Calculated properties

Q: What does DFT-PBE give for orthorhombic Co4SrC (space group Pnma)?
A: The lattice constant a is 5.423 Å, the lattice constant b is 5.299 Å and the lattice constant c is 10.91 Å.

Task: estimate the PET-OMat-S (machine-learned potential) result for rock-salt niobium nitride.
Answer: shear modulus (Hill average) 69.31 GPa, Young's modulus (Hill average) 191.5 GPa, elastic constant C11 546.9 GPa, elastic constant C12 130.0 GPa and elastic constant C44 25.82 GPa
Experimentally, it has a shear modulus of 165 GPa (Voigt average of elastic constants measured by neutron scattering), a Young's modulus of 360 GPa (cubic, 298 K), a C11 of 608 GPa (295 K, neutron scattering), a C12 of 134 GPa (295 K, neutron scattering) and a C44 of 117 GPa (295 K, neutron scattering).

Q: What does DFT-PBE give for tetragonal NiCoSi2 (space group P4/mmm) (under biaxial strain of -3.6% in the (100) plane)?
A: The theoretical band gap is 0.00 eV.

Task: estimate the PBE+rVV10L result for tetragonal Bi4As (space group I4/mmm).
Answer: density of states within about 0.2 eV of the Fermi level 0.651 states/eV per atom

Q: What does vdW-DF give for BiFeO3 (space group P4mm) (+1.6% biaxial strain in the (001) plane)?
A: The theoretical band gap is 0.77 eV.

Q: What does DFT-PBE give for orthorhombic ZnMg3O4 (space group Imm2)?
A: The volume is 11.5 Å³/atom.

Q: What does DFT-PBEsol give for monoclinic ZrCe3O8 (space group C2/c) (under biaxial strain of +1.2% in the (010) plane)?
A: The energy relative to the unstrained cell is 4.147 meV/atom and the mean in-plane stress, positive in tension is 4.274 GPa.

Q: What does DFT (r2SCAN) give for TaNbMoP3 (space group Amm2) (-2% uniaxial strain along [100])?
A: The theoretical band gap is 0.00 eV.

Task: estimate the vdW-DF-C09 result for monoclinic AlLiAs2O7 (space group C2).
Answer: volume 11.0 Å³/atom

Q: What does DFT-PBE give for a 2D sheet of BiAgCl4?
A: The ionization energy is 6.56 eV.

Task: estimate the DFT-PBE result for a 2D sheet of MoWTe4 (+1.2% in-plane biaxial strain).
Answer: mean distance to the nearest neighbour 2.747 Å, height between the outermost atoms 3.595 Å, shortest distance from Te to its first shell of neighbours 2.746 Å and longest distance from Te to its first shell of neighbours 2.750 Å

Task: estimate the DFT-PBE result for Au2Pb (space group Fd-3m).
Answer: shear modulus (Hill average) 21.54 GPa, Young's modulus (Hill average) 59.67 GPa, elastic constant C11 112.3 GPa, elastic constant C12 73.82 GPa, elastic constant C44 23.24 GPa and Poisson's ratio (Hill average) 0.385

Q: What does vdW-DF-cx give for hexagonal tin (space group P63/mmc)?
A: The volume is 35.9 Å³/atom.
Measurements on Sn (I41/amd) find a volume of 27.06 Å³/atom (298 K, diffraction).

Task: estimate the DFT-PBEsol result for orthorhombic Si2GeO6 (space group C222) (under biaxial strain of -2% in the (100) plane).
Answer: longest distance from Ge to its first shell of neighbours 1.727 Å and strain normal to the (100) plane 1.988 %

Q: What does DFT-PBE give for orthorhombic AlGaY2N4 (space group Pmm2)?
A: The volume is 13.9 Å³/atom.

Q: What does DFT-PBEsol give for tetragonal LiNaH2 (space group P4/mmm) (under biaxial strain of +2% in the (001) plane)?
A: The strain normal to the (001) plane is -0.841 %.